Calculations on Na2HgO2 (No. 139) (-1.5% uniaxial strain along [100]) with PBEsol (remark: without LO-TO splitting) yield a highest phonon wavenumber at q = 0 (without LO–TO splitting) of 621 cm⁻¹. With PBEsol, we obtain for Mg6GeO8 (No. 225) (-3% biaxial strain in the (001) plane) a strain energy of 18.62 meV per atom and an average in-plane stress (tensile positive) of -10.44 GPa. Calculations on Cu2HgSiSe4 (No. 121) with HSE06 yield a hole effective mass mh* harmonically averaged over directions of 0.320 m_e. With PBEsol+D3(BJ), we obtain for Ga4B2As3Sb3 (No. 156) (+1.5% biaxial strain in the (0001) plane, other dimensions held) a strain energy of 4.541 meV per atom and an average in-plane stress (tensile positive) of 2.254 GPa. Calculations on Zr2PtAu (No. 123) with PBEsol yield an out-of-plane (c-axis) ρλ product of 7.346 10⁻¹⁶ Ω m². Calculations on Heusler MnCo2Ge (+1.6% uniaxial strain along [111]) with WC yield a DOS within ~0.2 eV of EF of 0.329 states/eV per atom, a mean magnitude of the group velocity on the Fermi surface of 4.941 10⁵ m/s, a spin polarisation in the vicinity of the Fermi level of 97.68 % and a largest atomic spin magnetic moment of 2.930 Bohr magnetons. In the lab, unstrained MnCo2Ge (Fm-3m) shows an ordered moment of 3.25 μB (for Mn, XMCD). Calculations on ZnCd3Te4 (Pmm2) with PBEsol (remark: doubtful) yield an average electronic part of the relative permittivity of 9.096, an isotropic average of the lattice thermal conductivity tensor at 300 K of 4.788 W m⁻¹ K⁻¹, an average κL at 300 K (isotopically pure) of 4.862 W m⁻¹ K⁻¹ and a n∞ (orientational average) of 3.016. With LDA, we obtain for Li2O (Fm-3m) a computed minimum direct band gap of 5.380 eV.